Calculated properties

SevenNet-l3i5 (machine-learned potential) gives CuScF2Cl2 [P4mm] (remark: doubtful: it includes the strain energy of another functional's geometry) an enthalpy of formation of -2.20 eV per atom.
MACE-MPA-0 (machine-learned potential) predicts that CSi7 [R3] (-0.5% [11-20] uniaxial strain) has a strain energy E_s of 0.093 meV per atom and an applied uniaxial stress (σ > 0 for tension) of -0.374 GPa.
revPBE+D3(BJ) gives ordered Ga0.75In0.25Bi [Cm] (remark: doubtful) a density of states within about 0.2 eV of the Fermi energy of 0.068 states/eV per atom.
LDA predicts that NbZrSrBaO6 [F-43m] has a density of states within about 0.2 eV of the Fermi energy of 0.209 states/eV per atom.
CHGNet 0.3.0 (machine-learned potential) predicts that AgLaGe2O6 [P4/mmm] (at 8 GPa) has an atomic volume of 11.0 Å³ per atom.
SevenNet-0 (machine-learned potential) gives AlGaNAs [P3m1] (+2% (0001) biaxial strain, out-of-plane dimension fixed) (remark: without LO-TO splitting) a top zone-centre optical mode of 587 cm^-1.
As measured, SnCu3 (Pmmn) has a = 4.32, b = 5.49, c = 4.74 Å (diffraction, on the paper's own axes) and a density of 8.9 g/cm³ (orthorhombic Cu3Ti type). GGA-PBEsol gives Cu3Ti-type SnCu3 a unit-cell edge length a of 4.268 Å, a unit-cell edge length b of 5.443 Å, a c-axis lattice parameter of 4.783 Å, a density ρ of 9.247 g/cc, a mean nearest-neighbour distance of 2.607 Å and a shortest center-to-vertex distance in the Sn coordination polyhedron of 2.693 Å.
GGA-PBE predicts that CdLi2SiO4 [C2221] has a largest Cd–ligand distance in the first coordination shell of 2.234 Å.
GGA-PBE predicts that HfZr4N5 [C2/m] (+3% shear strain between [010] and [100]) has a mean nearest-neighbour distance of 2.250 Å, a shortest center-to-vertex distance in the Hf coordination polyhedron of 2.226 Å and a largest Hf–ligand distance in the first coordination shell of 2.284 Å.
LDA gives InAu2 [P63/mmc] a density of states within about 0.2 eV of the Fermi energy of 0.299 states/eV per atom.
In experiments on AlScO3 (Pnma), the volume is 9.30 Å³/atom (293 K, diffraction). GGA-PBEsol gives AlScO3 [C2/m] an atomic volume of 11.2 Å³ per atom.
PBE+U gives SrMgCr4O8 [Imm2] a magnetic moment per atom of 0.86 μB per atom.
As measured, unstrained PbSe (Fm-3m) has a band gap of 0.28 eV (direct). GGA-PBE gives rock-salt PbSe [Fm-3m] (-1.6% biaxial strain in the (001) plane) a calculated bandgap energy of 0.33 eV.
GGA-PBEsol gives Cr2F5 [C2/c] (remark: doubtful: it includes the strain energy of another functional's geometry) an enthalpy of formation of -2.39 eV per atom.
HSE06@PBE predicts that Rb3Ge3Br2ClI6 [Cm] (-1.5% biaxial strain in the (001) plane) has a calculated E_g (direct) of 0.998 eV.
r²SCAN predicts that RhMnPr2O6 [P21/c] (remark: 4f levels left out) has a calculated band gap on the k-point mesh, which may exceed the true gap (0 if below 0.1 eV) of 0.31 eV.